According to r²SCAN, the (010) surface of RaSc2Os (space group Cmcm) has a surface energy of 0.29 J/m2.
At the RPBE level, the (101) surface of MgAu14Ga (space group P4/mmm) (remark: on the MgAu7 side of (101), next to Au and Mg) shows a dissociation barrier of adsorbed O$_2$ (RPBE) of 0.50 eV, a final-state energy E$_{FS}$ for O$_2$ dissociation (adjacent fragments, RPBE) of -1.68 eV and a RPBE transition-state energy for O$_2$ dissociation of 0.15 eV.
According to r²SCAN, Li$_2$Cu$_2$Mg$_2$PH$_4$Cl$_9$ (space group P1, No. 1) has a bulk elastic modulus of 22 GPa.
At the r²SCAN level, Sc$_6$Ta$_2$C$_7$ (space group Fm$\bar{3}$m, No. 225) shows an enthalpy of formation of -0.69 eV atom⁻¹.
According to r2SCAN+U+rVV10, CuAl$_2$Si$_4$O$_{12}$ (space group C2, No. 5) (remark: the magnetic order is undecided) has a magnetic moment per atom of 0.05 Bohr magnetons per atom.
At the r²SCAN level, Ti$_3$SnO (space group Cmcm, No. 63) shows a V/N of 14.8 Å^3/atom.
At the r²SCAN level, Sc3C2Cl (space group P63/mmc) shows a magnetic moment per atom of 0.00 Bohr magnetons per atom.
At the r²SCAN level, ordered Cd$_{0.5}$Zn$_{0.5}$GeO$_3$ (space group R$\bar{3}$, No. 148) shows an enthalpy of formation of -1.69 eV atom⁻¹.
According to r²SCAN, ordered Ga$_{1.5}$Al$_{0.5}$O$_3$ (space group R$\bar{3}$, No. 148) has a computed minimum direct band gap of 4.36 eV. Experimentally, Ga1.5Al0.5O3 (alloy, monoclinic beta, C2/m) has a band gap of 5.15 eV (film, XPS energy loss onset).
According to r²SCAN, CdGeTeO$_6$ (space group P312, No. 149) has a magnetic moment per atom of 0.00 Bohr magnetons per atom.
At the HSE level, Cu(N2)(AsF6) (space group Pna21) shows a computed energy band gap of 4.48 eV.
According to r²SCAN, HfRu8Si7 (space group R3) has a calculated density of 9.07 g cm⁻³, an energy above the lowest-energy combination of other phases of 95 meV atom⁻¹ and a cohesive energy of the solid of 6.20 eV atom⁻¹.